PbFe$_{2}$ZrO$_{6}$ (lead iron zirconium oxide) (No. 146) was studied in GGA-PBEsol, where its volume equals 11.7 Å³ per atom.
ordered GeS$_{0.5}$Se$_{0.5}$ (No. 31) (-1.5% uniaxial strain parallel to [100]) was studied in rev-vdW-DF2, where its lattice constant a equals 3.735 Å, its lattice constant b equals 10.82 Å, its lattice constant c equals 4.413 Å, its density equals 4.770 g/cm³, its mean distance to the nearest neighbour equals 2.510 Å and its shortest distance from S to its first shell of neighbours equals 2.450 Å.
Within SevenNet-0 (machine-learned potential), Ge$_{7}$Si$_{5}$ (No. 8) is found to have a volume of 22.1 Å³ per atom.
TiTaNbCo9 (P4mm) (+1.6% biaxial strain in the (100) plane) was studied in GGA-PBE, where its volume equals 12.0 Å³ per atom.
Experiment gives unstrained MgAgSb (I-4c2) a volume of 22.27 Å³/atom (diffraction). MgAgSb (magnesium silver antimonide) (No. 216) ((001) in-plane biaxial strain of +1.2%) was studied in MACE-MPA-0 (machine-learned potential), where its volume equals 23.9 Å³ per atom.
In the lab, unstrained NiMnSb (C1_b half-Heusler, F-43m) shows a density of 7530 kg/m³. Within GGA-PBEsol, half-Heusler NiMnSb (+2.4% uniaxial strain parallel to [001]) is found to have a density of 7.885 g/cm³, a mean distance to the nearest neighbour of 2.526 Å, a shortest distance from Mn to its first shell of neighbours of 2.526 Å, a longest distance from Mn to its first shell of neighbours of 2.526 Å and a mean transverse strain of -0.780 %.
Within DFT-LDA, cubic perovskite CaSnO$_{3}$ (remark: doubtful) is found to have a hole mass (harmonic mean over directions) of 0.989 m_e.
Experimentally, LiMnPO4 (olivine, Pnma) has an ordered moment of 4.29 μB (for Mn). Within LAK, LiMnPO$_{4}$ (No. 112) is found to have a largest spin moment on one atom of 4.498 μB.
Hf3ZrO8 (Amm2) (-1.6% uniaxial strain along [010]) was studied in GGA-PBEsol (remark: doubtful), where its hole mass (harmonic mean over directions) equals 1.143 m_e.
GdLiAl3 (I4mm) (on the lattice of GdCuAl3) was studied in PW91, where its net moment equals 1.41 μB per atom.
Within GGA-PBE, RuCo (P-3m1) is found to have a volume of 12.5 Å³ per atom.
Within GGA-PBE, TaIr$_{3}$O$_{8}$ (tantalum iridium oxide) (No. 65) (-0.75% uniaxial strain parallel to [001]) is found to have an energy relative to the unstrained cell of 0.630 meV/atom and a uniaxial stress, positive in tension of -2.312 GPa.